Within PET-OMAD-S (machine-learned potential), Ga4Al3Sb2As5 (Imm2) is found to have a Hill shear modulus of 33.91 GPa, a modulus of elasticity (Hill average) of 85.32 GPa, a Poisson's ratio ν<sub>H</sub> in the Hill approximation of 0.258, a Vickers hardness H<sub>V</sub> from an empirical formula of 5.121 GPa, an aggregate compressional wave velocity V<sub>P</sub> of 4.676 km/s and a transverse sound velocity v<sub>t</sub> of the polycrystalline aggregate of 2.671 km/s. Fe<sub>3</sub>ScCa<sub>2</sub>O<sub>8</sub> (Cm, #8) was studied in MACE-MPA-0 (machine-learned potential), where its softest optical mode frequency at q = 0 (negative if unstable) equals 76.75 cm^-1. SnVS<sub>3</sub>Se (P3m1, #156) was studied in PBEsol+SOC (remark: doubtful: the run may have ended in a false, metastable or unconverged electronic or spin state), where its maximum atom-resolved spin moment equals 0.974 μB. Within DFT-PBEsol, pyrochlore V<sub>2</sub>Lu<sub>2</sub>O<sub>7</sub> (Fd-3m, #227) ((001)-layered antiferromagnetic order) is found to have a DOS within ~0.4 eV of E<sub>F</sub> of 0.567 states/eV per atom, a maximum atom-resolved spin moment of 0.858 μB and an energy relative to the ferromagnetically initialized configuration of 59.03 meV per V atom. Measurements on V2Lu2O7 (Fd-3m) find an ordered moment of 0.95 μB (powder, for V, 5 K, SQUID saturation moment per V). CrBaF<sub>6</sub> (Fm-3m, #225) was studied in SCAN (remark: doubtful: it includes the strain energy of another functional's geometry), where its E<sub>f</sub> equals -3.30 eV per atom. C<sub>2</sub>H<sub>6</sub>Zn (P2<sub>1</sub>/c, #14) was studied in DFT (LDA), where its effective mass of electrons equals 0.62 m0. Within DFT-PBEsol, RhLiCs<sub>2</sub>F<sub>6</sub> (P-3m1, #164) ([11-20] axis strained uniaxially by -2%) is found to have a mean ε<sub>trans</sub> of 0.534 %. Within HISS, ZrNbSTe<sub>3</sub> (P3m1, #156) is found to have a calculated bandgap of 0.00 eV. C<sub>8</sub>H<sub>4</sub>Cl<sub>2</sub>N<sub>2</sub> (C2/c, #15) (pressurized to 1 GPa) was studied in r2SCAN+D3(BJ), where its d<sub>max</sub> from C to its first coordination shell equals 1.426 Å and its volume change equals -6.833 %. Al<sub>2</sub>GaN<sub>3</sub> (Imm2, #44) was studied in DFT-PBEsol (remark: doubtful), where its effective mass of electrons equals 0.26 m0. Within SOGGA, CoPt12Li3 (P4/mmm) is found to have a net magnetic moment μ of 0.17 μB per atom. Within PBEsol+DMFT, RhLa<sub>2</sub>CaO<sub>6</sub> (R-3, #148) ((0001) in-plane biaxial strain of -0.75%) is found to have a largest persistent d-electron local moment in the paramagnet of 0.809 μB and a maximum instantaneous local moment of a d shell of 1.403 μB. Within HISS, LiIrS2 (P-3m1) (remark: without LO-TO splitting) is found to have a highest Γ-point phonon frequency of 356 cm^-1. alpha-KrF2 (I4/mmm) was studied in TASK, where its calculated bandgap equals 3.91 eV. IrTi<sub>5</sub> (Cmmm, #65) was studied in vdW-DF (remark: doubtful: it includes the strain energy of another functional's geometry), where its ΔE relative to C2/m equals 8.47 meV atom⁻¹. Within SevenNet-l3i5 (machine-learned potential), Nb<sub>2</sub>Si<sub>3</sub>C<sub>5</sub> (I-4m2, #119) ((001) in-plane biaxial strain of -3.6%) is found to have a cell volume per atom of 11.7 Å^3/atom. CuPt<sub>2</sub> (Fd-3m, #227) was studied in SCAN+rVV10, where its E<sub>f</sub> equals 0.15 eV per atom. Within DFT-HSE06, ordered PbSn<sub>0.5</sub>Si<sub>0.5</sub>As<sub>2</sub> (I-4, #82) (cell parameters taken from Pb<sub>2</sub>SnSiP<sub>4</sub>) is found to have a calculated minimum vertical band gap of 0.773 eV. Within PET-OMat-S (machine-learned potential), Pd<sub>2</sub>Ni<sub>2</sub>Pt<sub>4</sub>Zn (Imm2, #44) is found to have a bulk modulus of 196 GPa. Within r2SCAN-L, Ag<sub>8</sub>Hf (I4/mmm, #139) is found to have a cell volume per atom of 18.1 Å^3/atom. Within DFT-HSE06, AlMn<sub>3</sub> (P6<sub>3</sub>/mmc, #194) (remark: not the ground state) is found to have a net magnetic moment μ of 2.46 μB per atom. Within HSE12, ULi<sub>2</sub>S<sub>3</sub> (C2/m, #12) is found to have a maximum atom-resolved spin moment of 1.877 μB. MoLi<sub>2</sub>Te<sub>4</sub> (I-42m, #121) (pressurized to 4 GPa) was studied in rev-vdW-DF2, where its cell volume per atom equals 26.6 Å^3/atom. Within PBEsol+SOC, V<sub>2</sub>La<sub>3</sub>N<sub>6</sub> (I4/mmm, #139) is found to have a DOS within ~0.4 eV of E<sub>F</sub> of 0.243 states/eV per atom. ZnNiAs (F-43m, #216) was studied in HSE12, where its calculated bandgap equals 0.00 eV. wurtzite magnesium telluride ([11-20] axis strained uniaxially by -1.5%) was studied in AM05, where its calculated bandgap equals 2.45 eV. Measurements on unstrained MgTe (β, wurtzite, P63mc) find a band gap of 3.49 eV (direct). Within DFT-HSE06, MoTi<sub>3</sub>C<sub>3</sub>N (R3m, #160) (under biaxial strain of -2.25% in the (10-10) plane, other dimensions fixed) is found to have a DOS within ~0.2 eV of E<sub>F</sub> of 0.275 states/eV per atom. HfCa<sub>2</sub>Se<sub>4</sub> (P2<sub>1</sub>/m, #11) was studied in DFT-HSE06, where its crystallographic density D<sub>x</sub> equals 4.759 g/cm3, its avg. NN distance r<sub>NN</sub> equals 2.614 Å, its cell parameter a equals 7.085 Å, its cell length b equals 7.292 Å, its c-axis length equals 8.108 Å and its interaxial angle β in the conventional cell equals 106.8 degrees. Within DFT-r2SCAN, ordered Hf<sub>0.5</sub>Zr<sub>0.5</sub>Ga (C2, #5) ((100) in-plane biaxial strain of -3%) is found to have a DOS within ~0.4 eV of E<sub>F</sub> of 0.528 states/eV per atom, a strain energy E<sub>s</sub> of 31.12 meV atom⁻¹ and a mean biaxial stress (tension positive) of -8.849 GPa. Within DFT (LDA), silicon tetrahydride (C2/c, #15) (pressurized to 2 GPa) is found to have an effective mass of electrons of 0.68 m0. PtTiSr<sub>2</sub>O<sub>6</sub> (P4/mbm, #127) was studied in MACE-MPA-0 (machine-learned potential), where its transverse sound velocity v<sub>t</sub> of the polycrystalline aggregate equals 3.157 km/s and its Debye temperature from elastic wave velocities equals 453.0 K. Sc<sub>4</sub>C<sub>2</sub>SbAs (P-6m2, #187) ((11-20) in-plane biaxial strain of +1%) was studied in DFT-r2SCAN, where its cell parameter a equals 3.446 Å, its c-axis length equals 13.72 Å, its crystallographic density D<sub>x</sub> equals 4.760 g/cm3, its avg. NN distance r<sub>NN</sub> equals 2.470 Å, its minimum distance from As to its nearest neighbors equals 2.781 Å and its d<sub>max</sub> from As to its first coordination shell equals 2.815 Å.